C6H18AsCl2NSi2 (P-1): calculated and measured properties

Volume
- calculated, r²SCAN+rVV10: 11.12 Å³/atom
- measured: 11.81 Å³/atom (173 K, diffraction)